First-principles data

| crystal | symmetry | system | functional | result | expt. |
|---|---|---|---|---|---|
| LuRh$_{3}$B$_{2}$ | No. 191 | - | r2SCAN+rVV10 | states at Fermi level 0.354 per eV per atom | - |
| Y$_{2}$SiTe | No. 166 | - | r2SCAN+rVV10 | density 5.08 g/cm³; energy above competing phases 17 meV/atom; cohesive energy 5.31 eV/atom; states at Fermi level 0.12 per eV per atom | - |
| YBi3O2S4 | P4mm | - | r2SCAN+rVV10, averaged at 300 K | mean hole mass 0.27 mₑ | - |
| LuIr2BeB | I4mm | element: Ir | PBEsol, harmonic | lowest optical phonon at Γ (negative if imaginary) by PBEsol 103 cm⁻¹; highest phonon at Γ without the LO shift by PBEsol 548 cm⁻¹; lowest phonon among the waves that double the cell (negative if imaginary) by PBEsol 61 cm⁻¹; most imaginary phonon (negative, or 0 if there is none) by PBEsol 0 cm⁻¹; top of the phonon spectrum by PBEsol 571 cm⁻¹; mean phonon frequency by PBEsol 274 cm⁻¹ | - |
| LiAlF4 | I-4 | - | r2SCAN | electronic permittivity 1.44 | - |
| MgPt$_{2}$Te$_{6}$ | No. 164 | - | rev-vdW-DF2 | formation energy -0.4 eV/atom | - |
| ZrTi2Os3 | P4/mmm | - | r2SCAN | magnetic moment 0.0 μB/atom | - |
| GaCrO$_{3}$ | No. 161 | - | r2SCAN+U+rVV10 | formation energy -2.3 eV/atom | - |
| PbHgO$_{2}$ | No. 166 | - | r2SCAN | electronic permittivity 5.49; lowest optical vibration at Γ 34 cm⁻¹; highest vibration at Γ, with the longitudinal shift 689 cm⁻¹; mean frequency of the polar vibrations 38 cm⁻¹ | - |
| Li$_{2}$FeTeO$_{6}$ | No. 2 | - | r2SCAN+U | largest atomic moment 3.46 μB; magnetisation 0.00 T; lead of parallel spins over the best other order -20 meV per magnetic atom | - |
| KNi$_{3}$Bi$_{5}$ | No. 191 | - | r2SCAN | volume 27 Å³/atom | - |
| AgI | No. 194 | - | r2SCAN+D4 | volume 31 Å³/atom | AgI (P6mm): volume = 34.45 Å³/atom (diffraction) |
| LiV$_{3}$Os$_{4}$ | No. 229 | - | r2SCAN | density 14.52 g/cm³; cohesive energy 6.24 eV/atom; states at Fermi level 0.415 per eV per atom | - |
| YbCoGa$_{5}$ | No. 123 | - | phonons alone in PBEsol, at 300 K | mean free path of electrons at 300 K 12.1 nm | - |
| Sn$_{6}$As$_{2}$P$_{3}$S | No. 65 | - | r2SCAN | logarithmic mean energy of the phonons that couple in r2SCAN 13.4 meV; London penetration depth without defects in r2SCAN 41 nm; coherence length without defects in r2SCAN 116 nm; spread of the superconducting gap over the Fermi surface in r2SCAN 32 %; product of λ and the phonons' mean square energy in r2SCAN 225 meV² | - |
| Hf$_{3}$Te$_{2}$ | No. 139 | - | r2SCAN+D4 | volume 25 Å³/atom | - |